First-principles data

r2SCAN+rVV10 gives Sn<sub>3</sub>S<sub>4</sub> [R-3m] a volume of 23 Å³ per atom.

r2SCAN meta-GGA predicts that the (01-18) facet of NbZr<sub>3</sub>C<sub>2</sub>N<sub>2</sub> [R-3m] has a surface energy of 1.5 J/m².

an optimally tuned hybrid (PBE-based) gives Al<sub>7</sub>Ge<sub>8</sub>SbO<sub>28</sub> [P1] a tuned share of exact exchange at short range of 33.6 % and a spread of the Wannier function that it's tuned on of 0.89 Å².

r2SCAN+rVV10 gives TlBi2Te4 [R-3m] a net magnetic moment of 0.0 μB per atom.

HSE06 hybrid DFT gives TiPtO<sub>4</sub> [Cmmm] a volume of 11 Å³ per atom.

r2SCAN meta-GGA predicts that AsS<sub>2</sub> [C2/m] has a net magnetic moment of 0.0 μB per atom.

r2SCAN meta-GGA gives Pd<sub>5</sub>Ge [C2/m] a volume of 15 Å³ per atom.

r2SCAN, against HSE06's band edges gives Hf incorporated on the Mo sublattice (HfMo) in MoYN<sub>3</sub> [C2/c] a defect's donor level, below the conduction-band bottom of 1.53 eV, a defect's acceptor level, above the valence-band top of 1.45 eV and a defect's deepest level, from the nearer band edge of 1.45 eV.

HSE06 hybrid DFT predicts that V<sub>8</sub>PdMg<sub>7</sub>O<sub>16</sub> [P-1] has a largest atomic moment of 2.20 μB, a magnetisation of 0.00 T and a lead of parallel spins over the best other order of -194 meV per magnetic atom.

r2SCAN meta-GGA predicts that ordered Cd<sub>0.5</sub>Zn<sub>0.5</sub>S [P-4m2] has a density of 4.51 g/cm³, an energy above competing phases of 19 meV/atom and a cohesive energy of 2.98 eV/atom.

HSE06 hybrid DFT gives MgO [Pm-3m] a calculated least direct gap of 5.37 eV. Experimentally, MgO (Fm-3m) has a band gap of 7.8 eV.

r2SCAN+rVV10 gives the (110) facet of Zn<sub>2</sub>GeSiAs<sub>4</sub> [I-4] a surface energy of 0.9 J/m².

r2SCAN meta-GGA gives Co<sub>3</sub>Mn<sub>2</sub>Si [P-3m1] a largest atomic moment of 3.17 μB, a magnetisation of 1.58 T, a size of the spin polarisation at Fermi level of 100 % and a lead of parallel spins over the best other order of 74 meV per magnetic atom.

a search for hops corrected in HSE06 (with a learned potential, which alone relaxed some or all structures) predicts that orthorhombic CaGeO<sub>3</sub> perovskite has a migration barrier for interstitial H along the easiest path, by HSE06 of 0.458 eV.

r2SCAN meta-GGA gives 2H-WS<sub>2</sub> [P6<sub>3</sub>/mmc] a calculated band gap of 1.4 eV. Experimentally, WS2 (P63/mmc) has a band gap of 1.35 eV (indirect).

G0W0 with spin-orbit coupling predicts that Bi4Se3S3 [Pmc21] has a calculated band gap of 1.2 eV.

r2SCAN+rVV10 gives rock-salt SrTe [Fm-3m] a formation energy of -2.0 eV per atom.

GGA-PBEsol predicts that the (110) surface of epsilon-Ti2N [P42/mnm] has a surface energy of 2.6 J/m².

r2SCAN+rVV10 gives Tb<sub>2</sub>PbTe<sub>4</sub> [P2/m] a bulk modulus of 38 GPa.

r2SCAN meta-GGA gives the (21-30) surface of Nb2AuAl3 [P63/mmc] a work function of 4.3 eV.

r2SCAN+rVV10 predicts that 2H-SnS2 [P-3m1] has a density of 4.38 g/cm³ and a cohesive energy of 3.73 eV/atom. In experiments on it, the density is 4.5 g/cm³ (288 to 298 K) and the cohesive energy is 3.49 eV per atom (heats of formation).

r2SCAN meta-GGA predicts that ordered ScMg<sub>1.5</sub>Hg<sub>1.5</sub> [R3m] has a volume of 21 Å³ per atom.

r2SCAN meta-GGA predicts that Ru<sub>4</sub>Ba<sub>7</sub>O<sub>15</sub>Br<sub>2</sub> [R-3m] has a formation energy of -2.2 eV per atom.

r2SCAN+rVV10 gives AlPd<sub>6</sub> [R-3m] a volume of 15 Å³ per atom.